Simulation summary

PBEsol predicts that Mn2ZrTiO6 [R3] (remark: not the ground state) has a hole eff. mass (directional harmonic avg.) of 1.983 m0 and a largest single-site spin moment (m$_{max}$) of 4.299 Bohr magnetons.
PBEsol predicts that ZrGeO4 [P4/nbm] has a formation energy per atom of -2.62 eV atom⁻¹.
r²SCAN gives ZrBeSi [P6$_3$/mmc] (under biaxial strain of +0.75% in the (10-10) plane) (remark: without LO-TO splitting) a top zone-centre optical mode of 674 cm-1.
RPBE predicts that ferruccite (NaBF$_4$) (under biaxial strain of -0.5% in the (100) plane) has a cell volume per atom of 13.2 Å3/atom. Measurements on unstrained NaBF4 (Cmcm) find a volume of 12.11 Å³/atom (diffraction).
PBEsol gives HfRuSi [F-43m] a bulk modulus B$_0$ of 167 GPa.
PET-OMat-S (machine-learned potential) predicts that KNiPS$_4$ [P4$_2$/mnm] ((001) in-plane biaxial strain of +3%, no out-of-plane cell relaxation) has an elastic strain energy of 9.567 meV/atom and a half-trace of the in-plane stress tensor (compression negative) of 1.724 GPa.
PET-OMat-S (machine-learned potential) gives TiHfNbN3 [P3m1] a lowest q = 0 optical phonon frequency ν$_{opt}$ (minus sign if imaginary) of 112.5 cm-1.
LDA predicts that rock-salt AlAs [Fm-3m] has a formation energy per atom of -0.26 eV atom⁻¹. In the lab, AlAs (F-43m) shows a formation enthalpy of -116.3 kJ/mol (298.15 K).